Computed values

We ran r²SCAN on Li2Nd2Si3 in Cmcm and found that its ρ is 4.60 g/cm³, its energy above the lowest-energy combination of other phases is -15 meV atom⁻¹ and its electronic DOS g(EF) is 0.14 per eV per atom. We ran r2SCAN+rVV10 on RbTa7Mo2N10 in P-6m2 and found that its modulus of elasticity in shear is 190 GPa and its elastic modulus is 471 GPa. We ran r2SCAN+rVV10 on GdCu8Cd3GaGe3Te4Se12 in Pm and found that its energy above the lowest-energy combination of other phases is 55 meV atom⁻¹ and its atomization energy per atom is 3.54 eV per atom. When Rb2KNaCa4I12 in C2/m is calculated with r2SCAN+rVV10, the ρ is 3.56 g/cm³ and the atomization energy per atom is 3.25 eV per atom. As measured, NbO2 (I41/a) has a band gap of 0.88 eV. We ran HSE on alpha-NbO2 in I41/a and found that its calculated smallest direct band-gap energy Eg,dir is 1.64 eV and its calculated energy gap including spin-orbit interaction is 1.49 eV. We ran RPBE on the CoRhGe2 (210) surface in P21/c and found that its DFT-RPBE adsorption energy E_ads of H is -0.23 eV, its DFT-RPBE adsorption energy E_ads of S is -0.75 eV and its difference in energy of adsorption (H minus S) at the GGA-RPBE level is 0.52 eV. We ran r²SCAN on Ta2WS6 in Cm and found that its ρ is 6.85 g/cm³, its energy above the lowest-energy combination of other phases is 7 meV atom⁻¹, its atomization energy per atom is 5.72 eV per atom and its electronic DOS g(EF) is 0.42 per eV per atom. We ran r²SCAN on the TmAl2Ge2 (101) surface in P4/nmm and found that its vacuum work function is 4.56 eV. We ran r²SCAN on ordered Mg0.5Zn0.5O in P4/mmm and found that its V/N is 9.6 Å³ per atom. When Pt3Ga2GeSi3 in Pmmn is calculated with r²SCAN, the ρ is 9.76 g/cm³, the energy above the lowest-energy combination of other phases is 11 meV atom⁻¹, the atomization energy per atom is 5.04 eV per atom and the electronic DOS g(EF) is 0.23 per eV per atom. When CaLa2SnO6 in R-3 is calculated with a hybrid's calculation of manganese's light (HSE06 ΔSCF on r2SCAN+U's structure, scaled to measurement), the luminescence energy of divalent manganese is 1.98 eV. When Ra2P2S6 in P31m is calculated with r2SCAN+rVV10, the ρ is 4.60 g/cm³, the energy above the lowest-energy combination of other phases is 25 meV atom⁻¹ and the atomization energy per atom is 4.24 eV per atom.